Formula & Space group & System & Theory & Remark & Result & measured \\
\hline
V6MnCo & Cmmm, orthorhombic & +0.75% (010) biaxial strain & HSE06 & - & V/N 12.2 Å³/atom & - \\
W3MoCu2Al10 & P4/mmm, tetragonal & +1% biaxial strain in (001), no Poisson relaxation & r2SCAN & - & average nearest-neighbor distance 2.683 Å; shortest Cu–X distance (X in the first shell) 2.683 Å; longest Cu bond length in the first coordination shell 2.725 Å & - \\
In3BP4 & R3m & - & PET-MAD-S 1.6 (machine-learned potential) & - & elastic constant C44 31.39 GPa; isotropic Poisson ratio (VRH) 0.328; Vickers hardness HV from an empirical formula 4.510 GPa; polycrystalline longitudinal sound velocity 5.093 km/s; polycrystalline transverse sound velocity 2.580 km/s; Debye temperature (elastic) 306.5 K & - \\
Cu4AlInS6 & Cm, monoclinic & +1% [001] uniaxial strain & CHGNet 0.3.0 (machine-learned potential) & - & V/N 19.3 Å³/atom & - \\
Ag2VPO6 & C2/m, monoclinic & +1% (100) biaxial strain & PBEsol & - & V/N 12.3 Å³/atom & unstrained Ag2VPO6 (C2/m): volume 12.33 Å³/atom (diffraction) \\
COSe & R3m, rhombohedral & - & HSE06+D3 & - & calculated smallest direct gap 5.460 eV & - \\
Pb7Si4C3 & R3m, rhombohedral & - & PBEsol & - & N(E) within ~0.4 eV of EF 0.321 states/eV per atom & - \\
Rh3Ni3Ru2Al8 & P4/mmm, tetragonal & +1% (001) biaxial strain & PBEsol & - & V/N 12.8 Å³/atom & - \\
SnGe3Se4 & Pmmm, orthorhombic & - & HSE06 & doubtful: it includes the strain energy of another functional's geometry & enthalpy of formation -0.19 eV/atom & - \\
alpha-Bi2Se3 & - & uniaxially strained by +3% along [1-100], zero transverse strain & r2SCAN+D3(BJ) & - & calculated smallest direct gap 0.583 eV & unstrained Bi2Se3 (tetradymite, R-3m): band gap 0.27 eV (298 K) \\
Zr4B3C & Pm-3m, cubic & - & MS2 & doubtful: it includes the strain energy of another functional's geometry & enthalpy of formation -0.50 eV/atom & - \\
Mg4Sn2S3Se3 & Cm, monoclinic & - & PBEsol & - & Debye temperature (elastic) 334.4 K & - \\